Simulation summary

* ZnCdMg2O4 (#6), +0.8% biaxial strain in the (001) plane: GGA-PBEsol first-shell Zn bond distance (max.) 2.015 Å, out-of-plane strain ε_⊥ for the (001) orientation -0.879 %
* NiPtZn4Li2 (#166): GGA-PBE mean atomic volume 13.5 Å³ per atom
* LaTiNO2 (Pmma), at 15 GPa: GGA-PBE reciprocal of the direction-averaged inverse hole effective mass 0.436 m₀
* InLiO2 (#141), +1% uniaxial strain along [001]: PET-OMAD-S (machine-learned potential) mean atomic volume 11.0 Å³ per atom
* NbYO4 (#65): MACE-MPA-0 (machine-learned potential) mean atomic volume 13.8 Å³ per atom; vs experiment: NbYO4 (C2/c): volume 12.36 Å³/atom (diffraction)
* HfSSe (#160), on the lattice of MoSSe: PBE+D3(BJ) computed energy gap 0.00 eV
* Co4Rh (#166): GGA-PBEsol mean atomic volume 11.3 Å³ per atom
* Cu2ClBr (R-3m): SevenNet-0 (machine-learned potential) elastic stiffness constant C11 79.22 GPa, elastic stiffness constant C12 55.18 GPa, elastic stiffness constant C13 44.42 GPa, elastic stiffness constant C33 89.87 GPa, elastic stiffness constant C44 2.22 GPa
* MnRh3B2C2 (P-6m2): GGA-PBE D(E) averaged from about 0.2 eV below to about 0.2 eV above E_F 0.281 states/eV per atom
* InSc2N3 (#139), -1.5% biaxial strain in the (001) plane, other dimensions held: GGA-PBE lowest zone-center optical phonon frequency (negative if imaginary) 135.3 cm⁻¹
* Hf2GeNbO8 (#38), on the lattice of Hf2ZrNbO8: revTPSS D(E) averaged from about 0.4 eV below to about 0.4 eV above E_F 0.106 states/eV per atom
* HfRuTiN3 (Imm2), on the lattice of HfZrTiN3: GGA-PBEsol D(E) averaged from about 0.2 eV below to about 0.2 eV above E_F 0.309 states/eV per atom
* GaInNAs (#156): WC D(E) averaged from about 0.2 eV below to about 0.2 eV above E_F 0.318 states/eV per atom
* Lu2Y3V2O12 (C2/m): PBE+U formation energy from the elements -3.56 eV atom⁻¹
* 2H-WSSe (#186): LDA computed direct band gap 1.703 eV; vs experiment: WSSe (alloy, P63/mmc): optical gap 1.77 eV (1 layer, micro-photoluminescence peak)
* Cs2Se (#194), at 0.5 GPa: GW (G0W0@PBEsol) computed energy gap 3.29 eV
* SnZn2GeO6 (#12), +1% uniaxial strain along [001]: PET-MAD-S 1.6 (machine-learned potential) mean atomic volume 11.4 Å³ per atom
* MoS3, two-dimensional structure: GGA-PBE electron affinity (EA) 5.37 eV
* marcasite-type RuP2, +1% uniaxial strain along [100]: TPSS CBM effective mass 0.66 m₀
* Ag3Co3Fe2 (#99), +0.75% uniaxial strain along [001]: LDA magnetization M 1.23 μB/atom
* fluorite-type SiO2: LDA computed direct band gap 1.678 eV; vs experiment: SiO2 (P42/mnm): optical gap 8.75 eV (single crystal, 290 K, optical absorption threshold)
* BaCdF4 (R-3m): GGA-PBEsol formation energy from the elements -2.94 eV atom⁻¹
* InHF2 (P4/mmm): GGA-PBEsol CBM effective mass 0.28 m₀
* HfZrSiO6 (#3), at 2 GPa: PET-MAD-S 1.6 (machine-learned potential) mean atomic volume 20.1 Å³ per atom